## K2TeBrCl5 (I4mm), +1.2% uniaxial strain along [100]
evGW0@r2SCAN results
calculated bandgap energy: 4.12 eV

## Al2InAs3 (#36), uniaxial strain ∥ [001]: +0.75%
r2SCAN results
atomic volume: 24.6 A^3/atom

## As2S2Se (#166)
rev-vdW-DF2 results
single-crystal elastic constant C13: 20.02 GPa
single-crystal elastic constant C33: 40.47 GPa
single-crystal elastic constant C44: 22.36 GPa
νH: 0.226

## CdRhTe (F-43m)
HSE06 results
remark: doubtful: it includes the strain energy of another functional's geometry
enthalpy of formation: -0.34 eV/atom

## Ba2Zn7In (#115)
vdW-DF3-opt2 results
remark: doubtful: it includes the strain energy of another functional's geometry
enthalpy of formation: -0.24 eV/atom

## O3-LiCrO2
WC results
remark: not the ground state
largest atomic spin magnetic moment: 2.599 Bohr magnetons
experiment: ordered moment 2.68 μB (for Cr, neutron diffraction)

## Nb2W4Mo3 (#164)
PBEsol results
atomic volume: 15.9 A^3/atom

## PbZnTe2 (#123)
LAK results
D(E) averaged from about 0.2 eV below to about 0.2 eV above EF: 0.288 states/eV per atom

## CH3N3O2Se (P-1), at 2 GPa
r2SCAN+D3(BJ) results
a-axis length: 5.562 Å
lattice parameter b: 5.853 Å
lattice constant c: 7.306 Å
calculated density: 2.638 g/cc
average nearest-neighbor distance: 1.265 Å
shortest N–neighbor distance in the first coordination shell: 1.127 Å

## GeMn3NiO7 (P63)
PBE+U results
total magnetic moment per atom: 1.25 μB/atom

## ZrTi2Pd5 (#99)
EAM (force field) results
remark: doubtful: it relaxed to a cell whose proportions differ from the given one's by over 8%
atomic volume: 17.0 A^3/atom

## Nb4InGaC2 (#187), -2.4% (0001) biaxial strain
r2SCAN results
atomic volume: 14.7 A^3/atom